First-principles data

| Formula | Symmetry | Case | Method | Remark | Result | experiment |
|---|---|---|---|---|---|---|
| triclinic Pt₅Nb₄Ge₅ | P1, #1 | neutral point defect V_Nb, 28 atoms per supercell, pure elements as reference | GGA-PBEsol | doubtful: it relaxed to a cell whose proportions differ from the given one's by over 8% | formation enthalpy 3.47 eV | - |
| Zn8S4Se3Te | P3m1 | Sb substituting for S (site 3 of 4), 1 in 12 | SevenNet-l3i5 (machine-learned potential) | - | substitutional energy 2.37 eV | - |
| Cu2O | Pn-3m | As substituting for Cu, 1 in 16 | optB86b-vdW+U | doubtful: the moment doesn't fit the electron count, so bands are partly filled on this k-mesh | total spin magnetic moment of the cell 1.85 μB; maximum atom-resolved spin moment 0.403 μB | - |
| rhombohedral Sn₃Au₂Pd | R3̄c, #167 | point defect Ni_Pd, 1 in every 4 substituted | GGA-PBEsol | - | substitutional energy 0.71 eV | - |
| tetragonal AuPd₈ | I4/mmm, #139 | neutral point defect Au_Pd (next to 2 Au and 10 Pd), supercell of 27 atoms | r2SCAN+SOC | - | DOS within ~0.4 eV of EF 1.520 states/eV per atom | - |
| rhombohedral HfSrP₂ | R3m, #160 | neutral point defect Liᵢ, 28 atoms per supercell, pure elements as reference | MACE-MPA-0 (machine-learned potential) | - | formation enthalpy -0.47 eV | - |
| triclinic Ga₂MgSe₂Te₂ | P1, #1 | point defect Al_Mg, 1 in every 5 substituted | HSE | - | calculated maximum bandgap in the neighbourhood of the Fermi energy 2.172 eV; calculated highest occupied to lowest unoccupied eigenvalue gap 0.000 eV | - |
| tetragonal Ga₅CoRh₄(110) | P4/mmm, #123 | film thickness 4.2 Å | HSE | doubtful: it includes the strain energy of another functional's geometry | surface energy γ 1.55 J/m2 | - |
| SrYCuS3 | P21/m | (010) surface, 3.9 Å film | HISS | - | ionization energy 5.93 eV | - |
| monoclinic Cd₃Mg₃S₄Te₂ | Cm, #8 | point defect In_Mg (site 1 of 3), 1 in every 9 substituted | HSE | - | substitutional energy 2.65 eV | - |
| PtNi2Cu5 | I4/mmm | (100) surface, 5.4 Å film | DFT-LDA | doubtful: it includes the strain energy of another functional's geometry | surface energy γ 2.60 J/m2 | - |
| orthorhombic Al₄CuRuW₂ | Pmm2, #25 | neutral point defect V_Cu, 32 atoms per supercell, pure elements as reference | WC | doubtful: it includes the strain energy of another functional's geometry | formation enthalpy 1.33 eV | - |
| orthorhombic CuLa₂O₄ | - | - | r2SCAN+D3(BJ) | - | DOS within ~0.4 eV of EF 0.137 states/eV per atom | - |
| ZrTiN2 | P4mm | S substituting for N (site 3 of 6), 1 in 24 | r²SCAN | - | lattice parameter a 3.168 Å; c 13.39 Å; mean distance between the dopant and its 6 nearest neighbours 2.410 Å; lattice volume change on a per-atom basis 2.465 % | - |
| cubic Pt₂YMg | Fm3̄m, #225 | neutral point defect V_Y, 32 atoms per supercell, pure elements as reference | r2SCAN+D3(BJ)+SOC | doubtful: it includes the strain energy of another functional's geometry | formation enthalpy 4.11 eV | - |
| triclinic Al₂Tl₂Li₄Se₃S₅ | P1, #1 | - | HSE | doubtful: it includes the strain energy of another functional's geometry | mixing enthalpy with respect to I4̄ Li₂TlAlSe₄ and I4̄ Li₂TlAlS₄ 4.410 meV atom⁻¹ | - |
| orthorhombic WTi₃Si₈ | C222, #21 | point defect Al_Si (next to 9 Si, 4 Ti and 1 W), 1 in every 16 substituted | r²SCAN | - | DOS within ~0.4 eV of EF 0.297 states/eV per atom | - |
| CsSrSbBr6 | P312 | (11-20) surface, 11.4 Å film | GGA-PBEsol | doubtful: the cells may differ in a second way, such as a distortion that only some of them made, so their differences needn't come from the stated change | electron affinity (EA) 4.02 eV | - |
| monoclinic Ag₇Au₃(100) | C2/m, #12 | film thickness 14.4 Å | r2SCAN+SOC | - | E_vac − EF 4.43 eV | - |
| rhombohedral Hf₂TiCr₂N₅ | R3̄m, #166 | neutral point defect Cr_Ti, supercell of 40 atoms | HSE | - | maximum atom-resolved spin moment 2.671 μB | - |
| Ti2WNi | Fm-3m | neutral Ti vacancy, 32-atom cell, from the pure elements | r²SCAN | - | formation enthalpy 4.20 eV | - |
| PtCu3Al4 | Im-3m | - | GGA-PBEsol | - | DOS within ~0.4 eV of EF 0.227 states/eV per atom | - |
| cubic RaPo(110) | Fm3̄m, #225 | film thickness 12.9 Å | GGA-PBEsol | - | calculated electronic band gap 0.86 eV | - |
| Ca2Pt4Al3Si | P-4m2 | neutral Ca-on-Pt antisite (site 1 of 3), 30-atom cell | r²SCAN | - | DOS within ~0.4 eV of EF 0.437 states/eV per atom | - |
| Rb2Li4Ac2BiSb3 | Cm | - | SevenNet-l3i5 (machine-learned potential) | - | polycrystalline shear modulus in the Voigt-Reuss-Hill approximation 6.32 GPa; VRH-averaged elastic modulus E 16.62 GPa; maximum zone-centre vibrational frequency of the computational cell 308.4 cm-1; mixing enthalpy with respect to P3̄m1 RbLi₂AcBi₂ and P3̄m1 RbLi₂AcSb₂ 2.439 meV atom⁻¹; Poisson's ratio from the Hill-averaged bulk and shear moduli 0.316; isotropic aggregate VP 2.153 km s⁻¹ | - |
| Zr2Ta3WC6 | P-3m1 | neutral O interstitial, 36-atom cell, from the pure elements | AM05 | doubtful: it includes the strain energy of another functional's geometry | formation enthalpy 1.15 eV | - |
| ilmenite-type SnCaO₃ | - | - | B1WC | - | calculated maximum bandgap in the neighbourhood of the Fermi energy 4.586 eV; calculated highest occupied to lowest unoccupied eigenvalue gap 4.586 eV | band gap 4.4 eV (powder, optical absorption) |
| Ac3La | Pm-3m | - | GGA-PBEsol | - | cell volume per atom 39.9 A^3/atom | - |
| tetragonal AlRu₃Ta₂(101) | P4/mmm, #123 | film thickness 5.9 Å | AM05 | - | DOS within ~0.2 eV of EF 0.789 states/eV per atom | - |
| monoclinic W₄TaN₅ | Cm, #8 | neutral point defect Ta_W (site 1 of 2), 30 atoms per supercell, pure elements as reference | DFT-LDA | doubtful: it includes the strain energy of another functional's geometry | formation enthalpy -2.29 eV | - |
| Si4C3Ge | Pmc21 | - | r²SCAN | - | lattice parameter a 6.611 Å; lattice parameter b 5.640 Å; c 5.354 Å | - |
| tetragonal Al₄Pd₄Ca₃ | I4̄2m, #121 | neutral point defect V_Al, supercell of 33 atoms | optB88-vdW | - | DOS within ~0.4 eV of EF 0.472 states/eV per atom | - |